formula & space group & case & method & remark & result & observed \\
\hline
MgMoN2 & P63/mmc & -1% uniaxial strain along [0001] & PET-OMAD-S (machine-learned potential) & - & energy relative to the unstrained cell 1.687 meV/atom; uniaxial stress, positive in tension -5.658 GPa & - \\
tetragonal NbFePt$_{2}$ & No. 123 & lattice parameters set to NbZnPt$_{2}$ values & HSE06 & - & lowest optical phonon at the zone centre (negative if imaginary) 87.73 cm⁻¹ & - \\
tetragonal MnZnSe$_{2}$ & No. 115 & - & r2SCAN+rVV10 & not the ground state & mean electron mass 0.78 m_e & - \\
orthorhombic La$_{2}$Al$_{3}$Si & No. 25 & - & PBEsol & - & shear modulus (Hill average) 54.41 GPa; Young's modulus (Hill average) 130.8 GPa; Drude plasma energy (mean over directions) 2.992 eV; resistivity times mean free path, ρλ (mean over directions) 24.81 10⁻¹⁶ Ω m²; Poisson's ratio (Hill average) 0.202; longitudinal speed of sound in a polycrystal 5.650 km/s & - \\
tetragonal Cs$_{3}$CdH$_{5}$ & No. 140 & - & r2SCAN & - & lowest optical phonon at the zone centre (negative if imaginary) 27.26 cm⁻¹; mean electronic relative permittivity 3.084; long-wavelength refractive index (mean over directions) 1.756; birefringence (extraordinary less ordinary index) 0.027 & - \\
orthorhombic GeTiO$_{4}$ & No. 20 & - & PBEsol & - & theoretical band gap 4.1 eV & - \\
trigonal B$_{3}$Al$_{3}$P$_{2}$Sb$_{4}$ & No. 156 & - & r2SCAN & - & volume 20 Å³/atom & - \\
tetragonal Zr$_{2}$WIn & No. 123 & - & r2SCAN & - & volume 21 Å³/atom & - \\
tetragonal In$_{4}$PN$_{2}$Sb & No. 115 & - & r2SCAN-L & - & energy of formation 0.1 eV/atom & - \\
Al1 As1 Hg1 Se1 Te3 & P1, no. 1 & - & HSEsol & doubtful & hole mass (harmonic mean over directions) 0.645 m_e & - \\
triclinic Hg$_{4}$Zn$_{4}$Se$_{7}$S & No. 1 & - & PBEsol & - & highest zone-centre vibration of the computed cell 301.7 cm⁻¹; energy of mixing from HgZnS2 and HgZnSe2 in the Pna21 structure 1.414 meV/atom & - \\
orthorhombic Sr$_{2}$MnO$_{3}$ & No. 71 & - & PBEsol+SOC & - & net moment 0.6 μB/atom & - \\
monoclinic GaAlNP & No. 9 & - & mBJ & doubtful & hole mass (harmonic mean over directions) 0.582 m_e & - \\
rhombohedral Cd$_{5}$ZnSSe$_{5}$ & No. 146 & ε$_{biax}$ = +1% in the (0001) plane, all other strains zero & r2SCAN & without LO-TO splitting & top optical phonon 261 cm-1 & - \\
orthorhombic GeO$_{2}$ & No. 62 & - & r2SCAN+rVV10 & - & volume 10 Å³/atom & GeO2 (P42/mnm): volume 9.26 Å³/atom (diffraction) \\
cubic ScRhNiIn & No. 216 & - & HISS & - & theoretical band gap 0.0 eV & - \\
In4GaAsSb4 & R3m & - & LDA & doubtful: it includes the strain energy of another functional's geometry & energy of formation -0.1 eV/atom & - \\
Fr4ZnAsP & R3m & - & SCAN & doubtful: it includes the strain energy of another functional's geometry & energy of mixing from Fr4ZnP2 and Fr4ZnAs2 in the R-3m structure 0.656 meV/atom & - \\
tetragonal PbTiO3 & P4mm & +3% biaxial strain in the (110) plane & SCAN+rVV10 & - & theoretical band gap 2.1 eV & - \\
AgCuIn2Te4 & I-4 & - & PET-MAD-S 1.6 (machine-learned potential) & - & energy of formation -0.4 eV/atom & - \\
rhombohedral AgTaCl$_{6}$ & No. 148 & at 0.5 gigapascals & HISS & - & theoretical smallest direct gap 3.833 eV & - \\
LiIn2AsTe2 & I-4m2 & - & PBEsol & - & lowest optical phonon at the zone centre (negative if imaginary) 37.19 cm⁻¹ & - \\
tetragonal SrCuSn$_{2}$Si & No. 107 & - & PET-OMat-S (machine-learned potential) & - & lowest optical phonon at the zone centre (negative if imaginary) 80.24 cm⁻¹ & - \\
orthorhombic GdCoSi$_{3}$ & No. 42 & - & r2SCAN & - & density of states within about 0.4 eV of the Fermi level 0.296 states/eV per atom; spin polarisation near the Fermi level 1.90 %; largest spin moment on one atom 7.048 μB & - \\